DFT results

YTiZr (space group P3m1), on the lattice of YScZr / rev-vdW-DF2 / DOS near E_F (about ±0.2 eV): 1.857 states/eV per atom / Fermi velocity averaged over the Fermi surface: 2.184 10⁵ m/s
InSiP (space group R3m, No. 160) / GGA-PBEsol (remark: without LO-TO splitting) / highest phonon wavenumber at q = 0 (without LO–TO splitting): 461 cm⁻¹
In2GaAlP3As (space group Cm, No. 8) / r2SCAN meta-GGA / calculated band gap: 1.38 eV
cubic perovskite KTaO3 / r2SCAN meta-GGA / mean atomic volume: 12.7 Å3/atom; vs measured: volume = 12.69 Å³/atom (298 K, diffraction)
hcp Ba / DFT-LDA / mean atomic volume: 53.1 Å3/atom; vs measured: Ba (Im-3m): volume = 63.44 Å³/atom (300 K, diffraction)
CdHgSb2As2 (space group Pm) / r2SCAN meta-GGA / DOS near E_F (about ±0.4 eV): 0.307 states/eV per atom / highest Gamma-point phonon wavenumber of the calculated cell: 196.8 cm⁻¹
Ru2AgCu3 (space group Amm2, No. 38), at 1.5 gigapascals / HSE06 hybrid DFT / calculated band gap: 0.00 eV
PtAg3 (space group Pm-3m, No. 221), +2% strain applied along the [001] axis / HSE06 hybrid DFT / mean atomic volume: 16.9 Å3/atom
TiVMoCu (space group F-43m) / SG4 / C44: 73.08 GPa / free-carrier plasma energy averaged over all directions: 4.196 eV / direction-averaged ρλ: 8.010 10⁻¹⁶ Ω m² / isotropic Poisson ratio (VRH): 0.361 / longitudinal sound speed in the polycrystalline material: 5.846 km/s / speed of sound (shear waves, polycrystal): 2.725 km/s
TaVPd2 (space group P4mm, No. 99) / GGA-PBEsol / mean atomic volume: 15.0 Å3/atom
W2IrPt (space group P4/mmm, No. 123) / GGA-PBEsol / Debye temperature from elastic constants: 413.4 K
ZrTaMo2Ge2 (space group P4mm, No. 99) / HSE06 hybrid DFT / mean atomic volume: 16.7 Å3/atom
NiZnGe (space group Imma, No. 74) / GGA-PBEsol / mean atomic volume: 14.7 Å3/atom
Pt6SnPb5 (space group R32, No. 155), biaxial ε_∥ = -1.5%, (0001) plane / PET-MAD-S 1.6 (machine-learned potential) (remark: without LO-TO splitting) / highest phonon wavenumber at q = 0 (without LO–TO splitting): 165 cm⁻¹
MgZnTe2 (space group P-4m2), 1 + 1 superlattice / r2SCAN meta-GGA / lattice thermal conductivity (κ_xx + κ_yy + κ_zz)/3 at 300 K: 12.29 W/(m K) / κ_L perpendicular to c at 300 K: 13.04 W/(m K) / lattice thermal conductivity κ_L along c at 300 K: 10.79 W/(m K) / isotropic average of the lattice thermal conductivity tensor at 300 K in the absence of isotopic disorder: 12.82 W/(m K)
CsRb3Tl2Ag2Te4 (space group Pm, No. 6), fixed CsRb3Tl2In2Te4 cell / r2SCAN meta-GGA (remark: without LO-TO splitting) / highest phonon wavenumber at q = 0 (without LO–TO splitting): 138 cm⁻¹